CuPd5Ti2 in #139; PBEsol; density of states within about 0.2 eV of the Fermi level 1.082 states/eV per atom; spin polarisation near the Fermi level 47.48 %; largest spin moment on one atom 0.349 μB
SnHfZrSe6 in #156; r²SCAN+rVV10; bulk modulus 34 GPa
AlZn2NS2 in #36; evGW0@PBEsol; calculated smallest direct gap 3.813 eV
KClF6 in #166, -0.8% biaxial strain in the (11-20) plane; r²SCAN; volume 14.6 Å³ per atom
PbSnLa4O10 in #10, +4.5% uniaxial strain along [010]; PBEsol; calculated smallest direct gap 1.066 eV
HfPbS3 in #148; HSE06; lattice constant a 6.665 Å; lattice constant c 19.58 Å; density 6.372 g/cm³; mean distance to the nearest neighbour 2.579 Å; shortest distance from S to its first shell of neighbours 2.513 Å; longest distance from S to its first shell of neighbours 2.568 Å [expt.: HfPbS3 (orthorhombic, Pnma): density = 6.84 g/cm³ (X-ray density)]
Mo2NbTe6 in #12; rVV10; energy of formation -0.20 eV per atom
NiPtFe3Mn in #6; PBEsol; lattice constant a 4.192 Å; lattice constant b 2.721 Å; lattice constant c 6.211 Å; density 11.32 g/cm³; mean distance to the nearest neighbour 2.409 Å; β of the conventional cell 99.41 °
HfTa2VO8 in C222; PBEsol; energy of formation -2.89 eV per atom
ordered Ba0.5Sr0.5ZnSn in #164, -0.8% biaxial strain in the (0001) plane; PBEsol; volume 28.6 Å³ per atom
CaIrO3-type Ga2O3; PBEsol; volume 9.3 Å³ per atom [expt.: Ga2O3 (C2/m): volume = 10.44 Å³/atom (273 K, diffraction)]
ordered Mg0.375Cd0.25Zn0.375O in #8; SevenNet-0 (machine-learned potential); shear modulus (Hill average) 31.72 GPa; Young's modulus (Hill average) 86.89 GPa; Poisson's ratio (Hill average) 0.369; longitudinal speed of sound in a polycrystal 5.647 km/s; transverse speed of sound in a polycrystal 2.569 km/s; elastic Debye temperature 362.8 K
ZrAl2BaO6 in #155; MS1; hole mass (harmonic mean over directions) 1.040 m_e
ZnCu7 in Fm-3m; PBEsol; energy of formation -0.03 eV per atom
Ni4ZrHf2P4 in #121; r²SCAN; energy of formation -0.95 eV per atom
SnAg8 in #139; PBEsol (remark: without LO-TO splitting); top optical phonon 150 cm⁻¹